Calculated properties

When Ta2Nb2TiN5 [#12] is calculated with SevenNet-l3i5 (machine-learned potential), the modulus of rigidity (Hill average) is 68.77 GPa, the VRH-averaged elastic modulus E is 190.2 GPa, the Poisson's ratio from the Hill-averaged bulk and shear moduli is 0.383, the vL (polycrystal) is 5.929 km s⁻¹, the polycrystalline transverse sound velocity is 2.579 km s⁻¹ and the θD from elastic constants is 393.7 K. We ran DFT (r2SCAN) on ordered NiHf0.5Ti0.5O3 [#146] (+0.8% biaxial strain in the (0001) plane) and found that its max. atomic spin moment ms is 1.665 μB. When GaVC2 [P3m1] (+1% biaxial strain in the (0001) plane) is calculated with DFT-PBEsol, the volume per atom is 12 Å3/atom. When ordered W0.5Mo0.5N [#44] is calculated with DFT-PBE, the maximum first-shell bond length around nitrogen is 2.246 Å. When Co [#139] is calculated with EAM (force field), the volume per atom is 11 Å3/atom. As measured, Co (Fm-3m) has a volume of 11.13 Å³/atom (291 K, diffraction). We ran DFT-PBE on ordered Sn0.5Ge0.5 [#194] (remark: doubtful) and found that its energy per atom referenced to the P2/c structure is 38.02 meV per atom. When BiSbTe3 [P3m1] (at 2 GPa) is calculated with r²SCAN+D3(BJ), the volume per atom is 32 Å3/atom. We ran DFT-PBE on TiMo2C3 [#187] (+4.5% biaxial strain in the (0001) plane, other dimensions held) and found that its D(E) averaged from about 0.4 eV below to about 0.4 eV above EF is 0.489 states/eV per atom, its total energy per atom referenced to zero strain is 79.92 meV per atom and its mean in-plane stress σ∥ (positive = tensile) is 25.19 GPa. When an ultrathin sheet of MoS2 (on the lattice of MoSe2) is calculated with hybrid DFT (HSE06), the electron affinity is 4.7 eV. We ran DFT-PBEsol on an ultrathin sheet of ordered HfNCl0.75Br0.25 and found that its mean 2D Young's modulus is 148.7 N/m. We ran PET-OMAD-S (machine-learned potential) on ordered AlP0.25As0.75 [#6] and found that its volume per atom is 22 Å3/atom. When ordered CaMg0.5Zn1.5O3 [#146] (-3% biaxial strain in the (0001) plane) is calculated with SevenNet-0 (machine-learned potential), the total energy per atom referenced to zero strain is 11.11 meV per atom and the mean in-plane stress σ∥ (positive = tensile) is -4.393 GPa. We ran PET-OMat-S+D3(BJ) (machine-learned potential) on ordered In0.75Al0.25P0.25As0.75 [#160] (+1.5% biaxial strain in the (0001) plane) and found that its volume per atom is 27 Å3/atom. When ordered Sn0.5Si0.5O2 [#109] is calculated with GW (G₀W₀@PBE), the calculated Eg^dir is 4.455 eV. When 4H-SiC (+1.6% biaxial strain in the (11-20) plane, other dimensions held) is calculated with GFN1-xTB (tight binding), the average electron effective mass is 0.54 m_0. Experiment gives unstrained SiC (4H, P63mc) an electron mass of 0.4 m_e (per valley with 3 valleys, used for Richardson constant on (0001)). When BaSnO2S [#123] (at 1.5 GPa) is calculated with DFT-PBE (remark: doubtful), the D(E) averaged from about 0.2 eV below to about 0.2 eV above EF is 0.086 states/eV per atom.